Simulation summary

Au<sub>3</sub>GeSr<sub>2</sub> (R-3m) (+0.75% equibiaxial strain in (0001)) was studied in HISS (remark: without LO-TO splitting), where its highest optical phonon frequency at Γ equals 142 cm⁻¹.
Within SOGGA11, FeSi-type RuSi (P213) (remark: without LO-TO splitting) is found to have a highest optical phonon frequency at Γ of 435 cm⁻¹.
Within r²SCAN, Br<sub>3</sub>Cu (R-3m) (in the AgBr<sub>3</sub> lattice) (remark: without LO-TO splitting) is found to have a highest optical phonon frequency at Γ of 146 cm⁻¹.
Within PBEsol, K3P (P63/mmc) (+2.4% biaxial strain in the (0001) plane) (remark: without LO-TO splitting) is found to have a highest optical phonon frequency at Γ of 177 cm⁻¹.
ordered Si<sub>0.75</sub>Ge<sub>0.25</sub>O<sub>2</sub> (Pmmm) was studied in r²SCAN (remark: without LO-TO splitting), where its highest optical phonon frequency at Γ equals 946 cm⁻¹.
Cu<sub>2</sub>Si (Fm-3m) was studied in r²SCAN (remark: without LO-TO splitting), where its highest optical phonon frequency at Γ equals 335 cm⁻¹.
Within GFN1-xTB (tight binding), ordered GaP<sub>0.5</sub>As<sub>0.25</sub>Sb<sub>0.25</sub> (P-4m2) (remark: without LO-TO splitting) is found to have a highest optical phonon frequency at Γ of 320 cm⁻¹.
Within r2SCAN+D4, BBiCa<sub>3</sub>O<sub>3</sub> (P6<sub>3</sub>/mmc) (remark: without LO-TO splitting) is found to have a highest optical phonon frequency at Γ of 1272 cm⁻¹.
Within r²SCAN, CdZn3O4 (P3m1) (remark: without LO-TO splitting) is found to have a highest optical phonon frequency at Γ of 583 cm⁻¹.
Within PBEsol, α-cristobalite SiO2 (P41212) (remark: without LO-TO splitting) is found to have a highest optical phonon frequency at Γ of 1184 cm⁻¹. When SiO2 (P41212) is measured, the highest zone-centre phonon is 1196 cm⁻¹ (powder, infrared spectroscopy).
Within PET-MAD-S 1.6+D3(BJ) (machine-learned potential), Na4RaP2 (R-3m) (-1% uniaxial strain along [1-100]) (remark: without LO-TO splitting) is found to have a highest optical phonon frequency at Γ of 265 cm⁻¹.
Within rVV10, MoTe<sub>8</sub>TiW<sub>2</sub> (Pmm2) (remark: without LO-TO splitting) is found to have a highest optical phonon frequency at Γ of 256 cm⁻¹.
LuMoN<sub>3</sub> (Ama2) was studied in PBEsol (remark: without LO-TO splitting), where its highest optical phonon frequency at Γ equals 907 cm⁻¹.
PtTa<sub>2</sub>Ti<sub>3</sub> (R-3m) was studied in HSE06 (remark: without LO-TO splitting), where its highest optical phonon frequency at Γ equals 443 cm⁻¹.
Within r²SCAN, AlBTe<sub>4</sub>Zn (I-4) (remark: without LO-TO splitting) is found to have a highest optical phonon frequency at Γ of 513 cm⁻¹.
Within B3LYP, wolframite-type gallium orthotantalate (+1.2% equibiaxial strain in (001)) (remark: without LO-TO splitting) is found to have a highest optical phonon frequency at Γ of 817 cm⁻¹.
Pd2InSn (P4/mmm) was studied in HSE06 (remark: without LO-TO splitting), where its highest optical phonon frequency at Γ equals 157 cm⁻¹.
Within r2SCAN+D3(BJ), V2ZrS5Te (P3m1) (on the lattice of V2MoS5Te) (remark: without LO-TO splitting) is found to have a highest optical phonon frequency at Γ of 437 cm⁻¹.
Zn2HfO4 (C2/m) (+0.5% biaxial strain in the (010) plane) was studied in PBEsol (remark: without LO-TO splitting), where its highest optical phonon frequency at Γ equals 717 cm⁻¹.
Within PBEsol, Co<sub>3</sub>Mn<sub>4</sub>Ni (P4/mmm) (remark: without LO-TO splitting) is found to have a highest optical phonon frequency at Γ of 316 cm⁻¹.
ordered Cd<sub>0.25</sub>Hg<sub>0.25</sub>Zn<sub>0.5</sub>S (P-42m) was studied in HSE06 (remark: without LO-TO splitting), where its highest optical phonon frequency at Γ equals 304 cm⁻¹.
Within r²SCAN, Nb<sub>2</sub>O<sub>5</sub> (diniobium pentoxide) (C2/m) (remark: doubtful: a label or description may not fit the structure that was computed; without LO-TO splitting) is found to have a highest optical phonon frequency at Γ of 970 cm⁻¹. In the lab, it shows a highest zone-centre phonon of 995 cm⁻¹ (N, 298 K).
Ge<sub>8</sub>SiSn<sub>3</sub> (P3m1) (applied [11-20]–[0001] shear of +4.5%) was studied in r²SCAN (remark: without LO-TO splitting), where its highest optical phonon frequency at Γ equals 370 cm⁻¹.
Within LDA, Ca<sub>3</sub>SiO<sub>5</sub> (C3S) (P-43m) (in the Ca<sub>3</sub>GeO<sub>5</sub> lattice) (remark: without LO-TO splitting) is found to have a highest optical phonon frequency at Γ of 891 cm⁻¹.
half-Heusler ScPdBi (F-43m) was studied in r²SCAN (remark: without LO-TO splitting), where its highest optical phonon frequency at Γ equals 192 cm⁻¹.
β-Al2TiO5 (Cmcm) (-2.4% uniaxial strain along [010]) was studied in r²SCAN (remark: without LO-TO splitting), where its highest optical phonon frequency at Γ equals 922 cm⁻¹.
C<sub>2</sub>Cl<sub>4</sub>S<sub>2</sub> (P2<sub>1</sub>/c) (pressure: 6 GPa) was studied in rVV10 (remark: without LO-TO splitting), where its highest optical phonon frequency at Γ equals 808 cm⁻¹.
Within PET-OMat-S (machine-learned potential), As<sub>6</sub>In<sub>7</sub>N (R3) (remark: without LO-TO splitting) is found to have a highest optical phonon frequency at Γ of 424 cm⁻¹.
B<sub>3</sub>N<sub>2</sub>Sb (P3m1) was studied in r²SCAN (remark: without LO-TO splitting), where its highest optical phonon frequency at Γ equals 1056 cm⁻¹.
Within PBEsol, PW<sub>2</sub> (I4/mcm) (remark: without LO-TO splitting) is found to have a highest optical phonon frequency at Γ of 410 cm⁻¹.
AlAs<sub>5</sub>Ga<sub>2</sub>Sc<sub>2</sub> (I-4m2) was studied in r²SCAN (remark: without LO-TO splitting), where its highest optical phonon frequency at Γ equals 359 cm⁻¹.
Within r²SCAN, OsSi<sub>2</sub> (osmium disilicide) (Fm-3m) (remark: without LO-TO splitting) is found to have a highest optical phonon frequency at Γ of 289 cm⁻¹.